formula, space group, system, experiment, theory, remark, calculated bandgap energy [eV]
Rb3MoO4(OH), "C2, #5", -, -, HSE06, -, 4.66
orthorhombic silver sulfate, "Fddd, #70", -, "optical gap = 3.86 eV (at room temperature, by diffuse reflectance, on a polycrystalline sample)", HSE06, -, 3.01
sodium lutetium bromide Na3LuBr6, "C2, #5", -, -, HSE06, -, 5.84
Zr2Sb2S7, "P-3m1, #164", -, -, r2SCAN+rVV10, -, 0.22
lead palladium chloride Pb2PdCl6, "C2/m, #12", -, -, an optimally tuned hybrid with spin-orbit coupling, -, 3.54
calcium platinum germanide CaPt2Ge2, "I4/mmm, #139", non-spin-polarized, -, r2SCAN+rVV10, -, 0.00
RaPtSi, P-6m2, -, -, r2SCAN, -, 0.00
Dy3Y2Pd2Pb intermetallic, "I4cm, #108", -, -, r2SCAN, 4f levels left out, 0.00